mBJ run on Zr2SiGeO8 (Pmmm) finished: theoretical bandgap energy = 2.71 eV
LDA run on AgInS2 (C2/m) finished: theoretical bandgap energy = 0.00 eV [observed: AgInS2 (tetragonal chalcopyrite, I-42d): band gap 1.87 eV]
HSE06 run on PbSb2O6-type SrSb2O6(11-20), 8.0 Å thick finished: theoretical bandgap energy = 3.46 eV [observed: bulk SrSb2O6 (P-31m): band gap 5.0 eV (powder, optical)]
HSE06@PBE run on Ca2Zn2S3Se (P3m1) finished: theoretical bandgap energy = 2.49 eV
PBE+D3(BJ) run on In6TeSe2S3 (Cm) finished: theoretical bandgap energy = 0.40 eV
HSE06@PBE run on Al5In3O12 (P1) finished: theoretical bandgap energy = 4.56 eV
PBE run on Ti3TaNb2C6 (P2/m) finished: theoretical bandgap energy = 0.00 eV
HSE06@PBE run on InGa2As3(1 0 0) (Imm2), 4.1 Å thick finished: theoretical bandgap energy = 2.17 eV
PBE0 run on Pb3Hf2TiO9 (P3m1) finished: theoretical bandgap energy = 4.80 eV
PBE run on TaNbTc2 (Fm-3m), (110) surface, 9.0 Å film finished: theoretical bandgap energy = 0.00 eV
PBEsol run on NaAlSi, (100) film, ca. 8 Å thick, outermost aluminum exchanged for tin finished: theoretical bandgap energy = 0.00 eV
PBEsol+SOC run on HfNi, (001) film, thickness t ≈ 8 Å finished: theoretical bandgap energy = 0.00 eV
LDA+SOC run on Sb, (0001) film, about 7 Å thick, with Bi for the outermost Sb finished: theoretical bandgap energy = 0.00 eV
HSE06 run on Ga2NAs, (11-20) film, about 7 Å thick (on the ordered crystal's own axes), with P for the outermost As finished: theoretical bandgap energy = 1.35 eV
PBE run on TiAu4(0 0 1) (I4/m), 5.9 Å thick finished: theoretical bandgap energy = 0.00 eV
HSE06 run on Al2PN, sheet finished: theoretical bandgap energy = 1.84 eV
PBE+D3(BJ) run on ZrSnS4 (P2/m), sheet, number of layers: 3 finished: theoretical bandgap energy = 0.17 eV
LDA run on ZrSn3S8 (P2/m), sheet, number of layers: 2 finished: theoretical bandgap energy = 0.59 eV
LDA run on CdCl2 (R-3m), sheet, number of layers: 4 finished: theoretical bandgap energy = 3.26 eV [observed: bulk CdCl2 (R-3m): band gap 6.4 eV (single crystal, near-normal-incidence reflectance)]
PBE run on Mg3Zn2O5 (Immm) finished: theoretical bandgap energy = 2.49 eV
HSE06@PBE run on CdHgZnTe3, (010) film, film thickness ca. 9 Å, Miller indices {100} referred to the underlying tetragonal lattice finished: theoretical bandgap energy = 1.72 eV
PBE run on zinc blende CdTe(1 1 0), 13.8 Å thick finished: theoretical bandgap energy = 1.30 eV [observed: bulk CdTe (cubic, F-43m): band gap 1.45 eV]
PBE run on AgCuI2 (P3m1) finished: theoretical bandgap energy = 1.59 eV
HSE06@PBE run on Mg3CdF8 (Cmmm) finished: theoretical bandgap energy = 7.02 eV